First-principles data

PBE gives a nanosheet of SnO (stannous oxide) an electron affinity (EA) of 2.17 eV.
PBEsol gives SnPbSi2O8 [Imm2] a calculated band-gap energy of 1.22 eV.
PBE predicts that α-zinc sulphate (biaxial ε_∥ = -3%, (100) plane) has a volume of 11.5 Å3/atom. Experiment gives unstrained ZnSO4 (Pnma) a volume of 11.55 Å³/atom (diffraction).
LDA predicts that PtTe2 (platinum ditelluride) [P-3m1] has a bulk modulus B of 73 GPa.
optB88-vdW gives Lu2Ni12P7 [P-6] (biaxial ε_∥ = +1.5%, (0001) plane) a calculated band-gap energy of 0.00 eV.
r2SCAN predicts that MnTiO3 [R3c] (+3% biaxial strain in the (0001) plane) has a maximum local spin moment of 4.481 Bohr magnetons, a strain energy of 19.88 meV/atom and a half-trace of the in-plane stress tensor (compression negative) of 9.940 GPa. In the lab, unstrained MnTiO3 (R3c) shows an ordered moment of 3.9 μB (for Mn, 2 K, neutron diffraction).
PBE+D3(BJ) gives ordered ReS1.5Se0.5 [P3m1] a volume of 17.3 Å3/atom.
HSEsol predicts that MgSn2CoO4 [Pm] has a net magnetization of 0.00 μB/atom.
r2SCAN+rVV10 gives InGaS2 [P-3m1] (on the lattice of InGaSe2) (remark: without LO-TO splitting) a highest phonon wavenumber at q = 0 (without LO–TO splitting) of 300 cm-1.
GW (G0W0@PBE) gives LiH [Fm-3m] (+2% biaxial strain in the (001) plane) a calculated minimum direct band gap of 4.821 eV.
SevenNet-l3i5 (machine-learned potential) gives Fe5Co4Pt2Ni3 [P4mm] (remark: doubtful: it relaxed to a cell whose proportions differ from the given one's by over 8%) a G_VRH of 69.66 GPa, a Young's modulus (Voigt–Reuss–Hill average) of 182.5 GPa, a C11 of 215.9 GPa, a C12 of 98.40 GPa, a C13 of 157.8 GPa and a C33 of 212.2 GPa.
PBEsol predicts that ordered Zr0.75Hf0.25S2 [P-4m2] has a volumetric mass density of 4.920 g/cc, an average nearest-neighbor distance of 2.531 Å, a lattice parameter a of 4.357 Å, a lattice parameter c of 12.60 Å and a mean distance between the sulfur site and the 2 closest atoms of 2.531 Å.
HSE06@PBE predicts that HgBr (mercury(I) bromide) [I4/mmm] has a calculated band-gap energy of 2.71 eV.
LDA gives a nanosheet of ZrSnSe4 (biaxially strained in plane by -0.8%) a work function of 5.91 eV.
r2SCAN gives ordered Ga0.5Al0.5P [P3m1] a volume of 20.4 Å3/atom.
r2SCAN predicts that a sheet of HfZr3Se6S2 has a VBM depth below vacuum of 5.95 eV.